First-principles data

* tetradymite (Te<sub>2</sub>Bi<sub>2</sub>S) [R-3m]: rVV10 V/N 32.8 A^3/atom [experiment: volume = 32.29 Å³/atom (diffraction)]
* BaTa<sub>2</sub>O<sub>6</sub> [P4/mmm], on the lattice of SrTa2O6: r2SCAN (remark: without LO-TO splitting) ω<sub>max</sub>(Γ) 948 cm-1
* Co<sub>3</sub>PtN [Pm-3m], +1% biaxial strain in the (001) plane: r2SCAN V/N 11.0 A^3/atom
* HgSe [Cmc21]: Stillinger-Weber (force field) V/N 28.1 A^3/atom [experiment: HgSe (F-43m): volume = 28.15 Å³/atom (diffraction)]
* SrCaPt<sub>2</sub>Ge<sub>6</sub> [Amm2]: r2SCAN DOS within ~0.2 eV of E<sub>F</sub> 0.301 states/eV per atom, arithmetic mean of the Voigt and Reuss shear moduli 33.01 GPa, VRH Young's modulus 88.33 GPa, VRH Poisson's ratio 0.338, longitudinal sound speed in the polycrystalline material 4.148 km/s, aggregate shear-wave velocity V<sub>S</sub> 2.054 km/s
* MgTiNi2 [Fm-3m]: HSE06 DOS within ~0.2 eV of E<sub>F</sub> 0.580 states/eV per atom, mean magnitude of the group velocity on the Fermi surface 5.304 10⁵ m/s, arithmetic mean of the Voigt and Reuss shear moduli 46.68 GPa, VRH Young's modulus 125.9 GPa, C<sub>11</sub> 177.1 GPa, C<sub>12</sub> 119.0 GPa
* Mo<sub>3</sub>Mn<sub>3</sub>Ir<sub>3</sub>Si<sub>2</sub>Ge [Imm2]: MACE-MPA-0 (machine-learned potential) arithmetic mean of the Voigt and Reuss shear moduli 96.56 GPa, VRH Young's modulus 256.0 GPa, highest Γ-point phonon frequency of the simulation cell 305.2 cm-1, MoMnIrSi–MoMnIrGe mixing energy (F-43m endmembers as reference) 4.299 meV atom⁻¹, VRH Poisson's ratio 0.326, longitudinal sound speed in the polycrystalline material 5.649 km/s
* Sn4MgS5 [R-3m]: N12 DOS within ~0.2 eV of E<sub>F</sub> 0.028 states/eV per atom
* SrCaNI [P-3m1], -0.5% biaxial strain in the (0001) plane: AM05 energy difference ΔE with respect to the unstrained lattice 0.446 meV atom⁻¹, direction-averaged in-plane stress σ<sub>ip</sub> (positive for tension) -0.597 GPa
* ZrCu<sub>2</sub>Zn [Fm-3m]: PET-OMAD-S (machine-learned potential) V/N 14.3 A^3/atom [experiment: volume = 14.75 Å³/atom (diffraction)]
* NbS<sub>2</sub> [R-3m], at 1 GPa: LDA (remark: without LO-TO splitting) ω<sub>max</sub>(Γ) 415 cm-1 [experiment: NbS2 (3-layer polytype, R3m) at ambient pressure: highest zone-centre phonon = 450 cm⁻¹ (Raman spectroscopy)]
* PdSiTe [F-43m]: SevenNet-l3i5 (machine-learned potential) V/N 22.1 A^3/atom